At the DFT (PBEsol) level, magnesium telluride in Fm-3m, cubic shows an atomic volume of 26 A^3/atom. In experiments on MgTe (P63mc), the volume is 33.00 Å³/atom (diffraction). According to DFT-LDA, Pd2Au in Immm, orthorhombic (applied [100]–[010] shear of +2.25%) has a D(E) averaged from about 0.2 eV below to about 0.2 eV above E_F of 1.325 states/eV per atom. According to DFT (PBEsol), a sheet of WSSe has an average in-plane Young's modulus of the sheet of 137.3 N/m. According to AM05, NaCl-type lanthanum monophosphide (applied [110]–[001] shear of +2.4%) (remark: doubtful) has a D(E) averaged from about 0.2 eV below to about 0.2 eV above E_F of 0.118 states/eV per atom. At the DFT (PBE) level, BC2N in Pmm2, orthorhombic (-0.75% (100) biaxial strain) shows a total (electronic + ionic) dielectric constant of 7. According to PBE+D3(BJ), 1T-hafnium(IV) sulfide in P-3m1, trigonal (-1.5% (0001) biaxial strain) has a lowest optical phonon frequency at Γ (imaginary shown as negative) of 153.5 1/cm, an orientationally averaged electronic relative permittivity ε_r,∞ of 9.585 and a n_avg (long-wavelength limit, mean over directions) of 3.096. When unstrained HfS2 (CdI2 type, P-3m1) is measured, the electronic permittivity is 5.3 (in the basal plane, 298 K, infrared reflectance). When unstrained HfS2 (P-3m1) is measured, the refractive index is 2.49. According to PBE+D3(BJ), InGa3Se2S2 in P3m1, trigonal has a cell length a of 3.750 angstrom, a c of 15.91 angstrom, a ρ of 4.681 g cm⁻³, a mean distance to the closest neighbouring atom of 2.456 angstrom, a smallest first-neighbour distance of indium of 2.505 angstrom and a first-shell In bond distance (max.) of 2.622 angstrom. According to DFT (PBE), B3N2P in Imm2, orthorhombic (applied [001]–[100] shear of +4.5%) has a lowest optical phonon frequency at Γ (imaginary shown as negative) of 368.4 1/cm. According to DFT-LDA, TlBi in P4/mmm, tetragonal has a D(E) averaged from about 0.4 eV below to about 0.4 eV above E_F of 0.511 states/eV per atom. At the rev-vdW-DF2 level, B2NSb in P-6m2 shows a ρ of 4.156 g cm⁻³, a mean distance to the closest neighbouring atom of 1.944 angstrom, a cell length a of 3.368 angstrom, a c of 6.403 angstrom and an average nearest-neighbor distance at the 3-coordinate Sb site of 1.944 angstrom. According to MACE-MPA-0 (machine-learned potential), W3NbC4 in P4/mmm, tetragonal (remark: without LO-TO splitting) has an ω_max(Γ) of 623 1/cm. According to DFT (PBE), InAlPSb in R3m, rhombohedral (at the lattice parameters of InGaPSb) has an elastic tensor component C44 of 24.99 GPa, a VRH Poisson's ratio of 0.268, a polycrystalline longitudinal elastic wave velocity v_l of 4.609 km/s, a transverse sound velocity v_t of the polycrystalline aggregate of 2.595 km/s and a Debye characteristic temperature from elastic data of 282.6 K. At the vdW-DF-C09 level, Li2TaSbO6 in R-3, rhombohedral shows a harmonic mean of the directional hole effective masses of 2.109 m_0. At the rigid-ion Morse (force field) level, ordered Sn0.75Si0.25O2 in Immm, orthorhombic (+0.75% (001) biaxial strain) shows an atomic volume of 11 A^3/atom. According to DFT-LDA, potassium iodide in Pm-3m, cubic has an orientationally averaged electronic relative permittivity ε_r,∞ of 3.580, a n_avg (long-wavelength limit, mean over directions) of 1.892 and a n_e − n_o of 0.000. Experimentally, KI (Fm-3m) has an electronic permittivity of 2.7 (table mostly at 300 K). Experimentally, KI (cubic, Fm-3m) has a refractive index of 1.631 (single crystal, at 2000 nm, 298 K). According to SevenNet-0 (machine-learned potential), NbZrTi2O8 in I-4m2, tetragonal has a shear modulus (VRH average) of 31.41 GPa, a polycrystalline Young's modulus (Hill) of 88.83 GPa, an elastic tensor component C11 of 244.7 GPa, an elastic tensor component C12 of 148.4 GPa, an elastic tensor component C13 of 119.3 GPa and an elastic tensor component C33 of 288.0 GPa.